compound; symmetry; case; method; remark; volume [Å³ per atom]; measured
wurtzite CdTe; P63mc; at 2 GPa; HSE06 hybrid DFT; -; 34; CdTe (F-43m) at ambient pressure: volume 34.01 Å³/atom (diffraction)
rhombohedral VS2; R-3m; +1.6% biaxial strain in the (0001) plane; DFT-LDA; doubtful; 17; -
rhombohedral SrPbF6; R-3; -; DFT (PBEsol); doubtful; 21; SrPbF6 (P42/mmc): volume 15.20 Å³/atom (diffraction)
CrMoPt8; P4/m; -; r2SCAN meta-GGA; -; 15; -
orthorhombic MnFeNi; Imm2; -; DFT (PBEsol); doubtful; 11; -
cubic LaYIrPd; F-43m; -; OFR2; -; 22; -
orthorhombic BaNb2O6; Pbam; -; AM05; -; 14; BaNb2O6 (P21/c): volume 13.86 Å³/atom (diffraction)
monoclinic Be2Zn4Se2Te3S; Cm; -; HSE06 hybrid DFT; -; 23; -